indium monoiodide [Cmcm, #63], (001) facet, 9.4 Å thick film
functional: DFT-HSE06
computed band gap: 2.16 eV

Ti2HfCN2 [Imm2, #44], (010) facet, 8.7 Å thick film
functional: DFT-PBEsol
electronic DOS in a window of about ±0.2 eV centered on the Fermi energy: 0.282 states/eV per atom

Ba4SnPbO8 [P2/m, #10]
functional: DFT-PBE
ρ: 6.662 g/cc
mean NN distance: 2.324 Å
unit-cell parameter a: 6.531 Å
cell length b: 3.573 Å
unit-cell parameter c: 10.71 Å
cell angle beta (conventional cell): 90.25 degrees

ordered In0.5Al0.5Sb [I-42d, #122], (110) facet, 4.5 Å thick film
functional: PET-OMat-S (machine-learned potential)
surface energy per unit area: 0.37 J/m^2

ordered InP0.5Sb0.5 [R3m, #160], (11-20) facet, 4.4 Å thick film
functional: DFT-PBE
surface energy per unit area: 0.30 J/m^2

orthorhombic NiGe [Pnma], (001) surface, 11.5 Å film
functional: DFT-PBEsol
electronic DOS in a window of about ±0.2 eV centered on the Fermi energy: 0.457 states/eV per atom

TiHfCN [P4mm, #99]
functional: DFT-PBEsol
electronic DOS in a window of about ±0.4 eV centered on the Fermi energy: 0.266 states/eV per atom
modulus of rigidity (Hill average): 199.5 GPa
Hill Young's modulus E_H: 479.8 GPa
elastic constant C11: 534.5 GPa
elastic constant C12: 173.2 GPa
elastic constant C13: 111.5 GPa

VTiSi4 [C2/m, #12]
functional: DFT-r2SCAN
V/N: 13.5 Å³ per atom

chalcopyrite copper aluminium disulphide, neutral vacant sulfur site, 32-site supercell, all Δμ = 0 relative to the elemental phases
functional: DFT-r2SCAN
E_f: 3.86 eV

CdAs [Pbca, #61], (001) facet, 12.3 Å thick film
functional: DFT-PBE
surface energy per unit area: 0.34 J/m^2

manganese monoarsenide [Pnma, #62], (001) facet, 6.0 Å thick film
functional: AM05
computed band gap: 0.00 eV
observed: bulk MnAs (P63/mmc): band gap 0 eV (metallic, no gap)

zircon-type yttrium vanadate, cadmium dopant on an yttrium site, doped with 16.7% cadmium
functional: DFT-PBEsol
unit-cell parameter a: 7.110 Å
unit-cell parameter c: 6.266 Å
avg. dopant–NN distance (8 neighbors): 2.422 Å
change in cell volume per atom: 0.395 %

sodium bismuth tetrafluoride [R-3m, #166], cadmium dopant on a bismuth site, on 1 of 4 sublattice sites
functional: DFT (LDA)
remark: doubtful: the moment doesn't fit the electron count, so bands are partly filled on this k-mesh
net magnetic moment of the simulation cell (spin only): 0.855 μB
max. atomic spin moment m_s: 0.061 μB

Ta3WMo3 [R3m, #160], neutral vacant tantalum site (site 3 of 3), supercell size: 28 atoms
functional: DFT-PBEsol
average nearest-neighbor outward relaxation at the defect site: -0.023 Å
max. displacement of host atoms: 0.058 Å

Ti3V2Si3 [P63/mcm, #193], neutral vacant vanadium site, 32-site supercell, all Δμ = 0 relative to the elemental phases
functional: DFT (LDA)
E_f: 2.88 eV

Sr3ZrHfTiO9 [Amm2]
functional: RPBE
V/N: 14.0 Å³ per atom

TaNb2P3 [P-6m2, #187], neutral vacant phosphorus site (next to 6 Nb), supercell size: 24 atoms
functional: DFT-PBE
electronic DOS in a window of about ±0.4 eV centered on the Fermi energy: 0.410 states/eV per atom

ordered Hf0.25Zr0.75O2 [I-42m, #121], neutral vacant oxygen site (next to 1 Hf and 1 Zr), 24-site supercell, all Δμ = 0 relative to the elemental phases
functional: DFT-PBEsol
remark: doubtful: it includes the strain energy of another functional's geometry
E_f: 6.11 eV

Ga2PAs, (100) film, about 8 Å thick ({11-20} on the underlying hexagonal axes)
functional: TPSS
E_vac − E_CBM: 3.72 eV

ordered Cd0.5Hg0.5Te [Pmc21, #26], (110) facet, 11.9 Å thick film
functional: DFT-HSE06
computed band gap: 1.42 eV

FeNiB2 [Pmn21, #31]
functional: DFT-PBE
remark: doubtful
electronic DOS in a window of about ±0.2 eV centered on the Fermi energy: 0.380 states/eV per atom

BaSrZrTiO6 [F-43m, #216]
functional: SevenNet-l3i5 (machine-learned potential)
Debye temperature derived from elastic moduli: 525.7 K

hexagonal molybdenum monophosphide, (11-20) facet, 8.0 Å thick film
functional: DFT-PBE
electronic DOS in a window of about ±0.2 eV centered on the Fermi energy: 0.890 states/eV per atom

boron nitride [P-6m2, #187], 2D sheet, N = 3 layers
functional: r²SCAN+rVV10
computed band gap: 4.99 eV
observed: BN (P-6m2): optical gap 5.83 eV (film, 1 layer, UV-vis absorption)

CdAsSe3 [R-3, #148]
functional: PET-OMAD-S+D3(BJ) (machine-learned potential)
V/N: 23.3 Å³ per atom

barium aluminum niobate [Pmm2, #25]
functional: PET-OMat-S (machine-learned potential)
V/N: 13.3 Å³ per atom

LaMnRuSi2 [I-4m2, #119], (100) facet, 4.1 Å thick film
functional: DFT-PBEsol
net magnetic moment μ: 0.69 μB per atom

YGaN2 [P-4m2], neutral Y interstitial, 32-atom cell, from the pure elements
functional: DFT-PBEsol
E_f: 0.19 eV

brannerite cadmium metavanadate, (010) facet, 5.3 Å thick film
functional: DFT-PBEsol
mean NN distance: 1.752 Å
film thickness (nucleus to nucleus): 5.157 Å
minimum nearest-neighbour distance: 1.632 Å

cubic gallium monophosphide, neutral vacant gallium site, supercell size: 32 atoms
functional: DFT-PBE
remark: doubtful: the moment doesn't fit the electron count, so bands are partly filled on this k-mesh
computed maximum gap around the Fermi energy: 1.165 eV
computed energy gap between occupied and unoccupied states: 0.000 eV
observed: GaP (F-43m): band gap 2.25 eV (p-type)

1T-Nb2CS2 [P-3m1, #164], 2D sheet, N = 2 layers
functional: PBE+D3(BJ)
cleaving energy: 0.58 J/m^2

arsenic(III) selenide [R-3m, #166]
functional: PBE+D3(BJ)
V/N: 22.3 Å³ per atom
observed: As2Se3 (P21/c): volume 25.62 Å³/atom (diffraction)